Compound; Symmetry; System; Functional; Remark; Result; experiment
monoclinic As₄Ga₂Sr₃; No. 12; -; hybrid DFT (HSE06); doubtful: it includes the strain energy of another functional's geometry; formation energy -0.95 eV/atom; -
hexagonal In₂Pt₃; No. 194; palladium incorporated on the platinum sublattice, 1 of 24 replaced; AM05; doubtful; DOS within ~0.4 eV of EF 0.227 states/eV per atom; -
monoclinic dilithium peroxide; No. 12; magnesium incorporated on the lithium sublattice, x_Mg = 12.5%; DFT (LDA); doubtful; calculated maximum bandgap in the neighbourhood of the Fermi energy 2.201 eV; undoped LiO (P63/mmc): optical gap = 3.0 eV (powder, 295 K, UV/Vis diffuse reflectance)
cubic MnTa₂W(110); No. 225; 6.6 Å thin film; DFT (PBEsol); -; "mean NN distance 2.666 Å; film thickness measured between the outermost atomic centers 4.384 Å; shortest nearest-neighbor distance 2.629 Å"; -
CoPt2Ni3; P3m1; (11-20) surface, 5.3 Å film; hybrid DFT (HSE06); doubtful: it includes the strain energy of another functional's geometry; surface energy per unit area 1.88 J m⁻²; -
monoclinic HfSSe₃Sn; No. 6; sheet, 3 ML; DFT (LDA); -; DOS within ~0.2 eV of EF 0.239 states/eV per atom; -
hexagonal InOY₃; No. 194; lanthanum incorporated on the yttrium sublattice, x_La = 16.7%; DFT (r2SCAN); -; "lattice parameter a 6.872 Å; c-axis lattice parameter 5.621 Å; average distance from the dopant site to its 2 nearest neighbors 2.619 Å; relative change in volume per atom 3.358 %"; -
monoclinic Hf₂S₂SeTe; No. 6; sheet, 2 ML; HSEsol; -; calculated minimum direct band gap 0.567 eV; -
tetragonal Ag₃BaSn; No. 107; -; DFT (r2SCAN); -; "lattice parameter a 5.017 Å; c-axis lattice parameter 10.38 Å; D_calc 7.366 g/cm3; mean NN distance 2.921 Å; shortest nearest-neighbor distance 2.754 Å"; -
triclinic Bi₄O₁₁Ta₂; No. 2; cadmium incorporated on the bismuth sublattice (site 3 of 4), 1 of 8 replaced; MACE-MPA-0 (machine-learned potential); -; ΔE_sub 0.81 eV; -
PtPd2Tl; P4/mmm; -; SOGGA; -; volume 16.0 Å3/atom; -
monoclinic Ba₂Nb₂O₇; No. 12; -; DFT (PBEsol); -; "orientationally averaged effective hole mass (harmonic average) 2.590 m_0; shear modulus (VRH average) 15.46 GPa; Young's modulus (Voigt–Reuss–Hill average) 42.31 GPa; ν_VRH 0.368; longitudinal sound velocity vl (polycrystalline) 4.140 km s⁻¹"; -